| Compound | Symmetry | Method | Result | expt. |
|---|---|---|---|---|
| rhombohedral ZnSnF<sub>6</sub> | R-3 | r2SCAN+rVV10 | volume 12.7 Å3/atom | volume = 13.55 Å³/atom (diffraction) |
| orthorhombic Li<sub>3</sub>RhH<sub>4</sub> | Cmcm | DFT-HSE06 | theoretical minimum direct band gap 1.15 eV | - |
| trigonal ordered ZnSe<sub>0.2</sub>S<sub>0.8</sub> | P3m1 | r2SCAN+rVV10 | volume 20.0 Å3/atom | - |
| rhombohedral Mg<sub>2</sub>Pt<sub>3</sub>O<sub>8</sub> | R-3m | the RPA on formation and cohesion (on r2SCAN's orbitals) | E<sub>coh</sub> (RPA) 4.31 eV atom⁻¹; ΔE<sub>f</sub>^RPA -1.302 eV atom⁻¹ | - |